Calculated properties

| formula | space group | case | measured | functional | remark | result |
|---|---|---|---|---|---|---|
| ordered Cd₀.₅Zn₀.₅Se | R3m, No. 160 | - | Cd0.5Zn0.5Se (alloy, F-43m): band gap = 2.1 eV (experimental value quoted from Adachi's 2009 compilation) | PW91 | - | calculated band-gap energy 0.84 eV |
| In₆C₃TeS₂ | Cm, No. 8 | - | - | r2SCAN+D3(BJ) | doubtful: it includes the strain energy of another functional's geometry | mixing enthalpy with respect to R3m In₂CTe and R3m In₂CS 8.718 meV atom⁻¹ |
| MgZnCd₃In₃ | P1, No. 1 | - | - | r²SCAN | doubtful: it includes the strain energy of another functional's geometry | mixing enthalpy with respect to Cm Mg₂Cd₃In₃ and Cm Zn₂Cd₃In₃ 12.97 meV atom⁻¹ |
| Sn | - | (001) film, about 9 Å thick, with Si for the outermost Sn | - | PBEsol | - | average nearest-neighbor distance 2.825 Å; thickness between the outermost atoms 7.442 Å; distance from a substituted site to the nearest host atom in the film 2.684 Å |
| Sc2SiGeO7 | Cm | - | - | PBE | - | average volume per atom 12.3 Å3/atom |
| LaOI | P4/nmm, No. 129 | two-dimensional crystal, thickness of 2 layers | - | SevenNet-l3i5+D3(BJ) (machine-learned potential) | - | cleaving energy 0.30 J m⁻² |
| InSb | - | (110) face, 6.9 Å thick | ionisation energy = 4.84 eV (single crystal, (110) face, 1x1 surface) | r²SCAN | - | ionization potential 4.80 eV |
| ReAg₂Cl₆ | R3̄, No. 148 | two-dimensional crystal, 1-layer | - | r²SCAN | - | ionization potential 6.71 eV |